Calculated properties

[r2SCAN] spherocobaltite (CoCO3): isotropic shear modulus = 60.8 GPa, isotropic Young's modulus = 159 GPa, elastic constant C11 = 267 GPa, elastic constant C13 = 86.1 GPa, elastic constant C33 = 162 GPa, elastic constant C44 = 54.8 GPa
[LAK] beta-Nb3Br8: formation energy = -1.12 eV/atom
[r2SCAN] β-Ga2O3 in C2/m: electronic permittivity = 3.76 [measured: electronic permittivity 3.6 (β)]
[vdW-DF2] BiVO8Se2 in P21/c: lattice constant a = 7.005 Å, lattice constant b = 7.330 Å, lattice constant c = 28.095 Å, cell angle β = 90.04 degrees
[r2SCAN] chalcopyrite ZnSiP2 in I-42d: isotropic shear modulus = 59.9 GPa, isotropic Young's modulus = 148 GPa, isotropic Poisson's ratio = 0.236, elastic constant C11 = 149 GPa, elastic constant C12 = 62.2 GPa, elastic constant C13 = 67.9 GPa
[BEEF-vdW] hauerite (MnS2) in Pa-3: volume = 19.0 Å³/atom [measured: volume 18.76 Å³/atom (diffraction)]
[HSE06] defect chalcopyrite In2HgTe4 in I-4: volume = 36.1 Å³/atom [measured: volume 33.81 Å³/atom (diffraction)]
[HSE06] SnGaKSe4 in I222: lattice constant a = 6.470 Å, lattice constant b = 8.476 Å, lattice constant c = 8.421 Å